DFT results

monoclinic CuMn2O5 (No. 15) | r2SCAN+U | maximum local magnetic moment 2.61 Bohr magnetons | magnetisation μ0M 0.75 T | magnetic energy difference ΔE = E_other − EFM (lowest-energy other order) -39 meV per magnetic atom
LuPtAl (Pnma) | Ziman's formula (on r2SCAN's electron-phonon coupling, with PBEsol's spin-orbit correction) | phonon-limited TCR at 300 K (r2SCAN, including any SOC correction) 0.358 % per K
monoclinic Sc3AsTe2 (No. 15) | r2SCAN | r2SCAN product λ⟨ω²⟩ of EPC constant and mean square phonon frequency 114 meV² | Allen-Dynes logarithmic average frequency ωln calculated with the r2SCAN functional 16.0 meV
orthorhombic Pr3O4Br (No. 63) | HSE06 (remark: 4f levels left out) | computed bandgap energy 5.23 eV
Ra8In8O19 (Cm) | r2SCAN | maximum directional lattice thermal conductivity at 300 K from the Boltzmann transport equation with r2SCAN 1.82 W/mK
LiFe2F6 (P42nm) | r2SCAN+U | V/N 11.2 A^3/atom [expt.: volume = 11.34 Å³/atom (diffraction)]
rhombohedral CuSiAsS (No. 160) | HSE06 | V/N 19.3 A^3/atom
Bi4Ge3O12 (I-43d) | HSE06 | computed smallest direct band-gap energy Eg,dir 4.99 eV [expt.: band gap = 4.1 eV (eulytite, 298 K, approximate value)]
monoclinic Zr4Os2In5 (No. 10) | Eliashberg theory (on r2SCAN's linear response, with PBEsol's spin-orbit correction) | Sommerfeld coefficient γ (r2SCAN, SOC-corrected where applicable) 22.18 mJ/(mol K²) | superconducting transition temperature from anisotropic Eliashberg theory in r2SCAN, including any correction for spin-orbit coupling 2.3 K | electron-phonon interaction constant λ 0.58 | Tc from the isotropic Eliashberg equations using r2SCAN with any SOC correction applied 1.9 K | spread of the SC gap Δ(k) over the FS (r2SCAN, incl. any SOC correction) 45 % | clean-limit λL (r2SCAN, SOC-corrected where applicable) 88 nm
hexagonal Co2AsTe2 (No. 194) | r2SCAN+rVV10 | V/N 18.9 A^3/atom
monoclinic Cd2Mn3O8 (No. 12) | HSE06 | computed bandgap energy 3.15 eV
cubic beryllium telluride (No. 216) | r2SCAN+rVV10 | ΔHf -0.46 eV atom⁻¹